Simulation summary

TiNb(110) surface [I4_1/amd], film 6.8 angstroms in thickness by GGA-PBEsol → mean distance to the nearest neighbour 2.695 Å, distance between the film's outermost nuclei 4.396 Å, shortest distance between two atoms 2.680 Å
AgAuCu2In8 [P422] by SevenNet-0 (machine-learned potential) → shear modulus (Hill average) 3.36 GPa, Young's modulus (Hill average) 9.88 GPa, highest zone-centre vibration of the computed cell 154.2 cm⁻¹, energy of mixing from AgCuIn4 and AuCuIn4 in the I422 structure -2.619 meV/atom, Poisson's ratio (Hill average) 0.468
InAl2PAs2(100) surface [Imm2], film 4.1 angstroms in thickness by PET-OMat-S (machine-learned potential) → surface energy 0.53 J/m2
stishovite (silicon dioxide) [P4_2/mnm], neutral vacancy on the O sublattice (VO), supercell size: 24 atoms, chemical potential limit: Si-rich by GGA-PBE (remark: doubtful: it includes the strain energy of another functional's geometry) → defect formation energy 2.26 eV
B2TaNbO8 [I-4m2] by r²SCAN → energy of formation -2.85 eV/atom
CaAl2PbSi(11-20) surface [P3m1], film 6.5 angstroms in thickness by LDA → electron affinity 4.07 eV
Au2Ag(0001) surface [P-3m1], film 21.1 angstroms in thickness by GGA-PBEsol → surface energy 0.87 J/m2
3R-tungsten disulphide, two-dimensional crystal, 2-layer-thick film by PBE+D3(BJ) → calculated band gap 1.38 eV; vs experiment: WS2 (R3m): optical gap = 2.12 eV (nanostructure, 1 layer, 12 K, reflection contrast)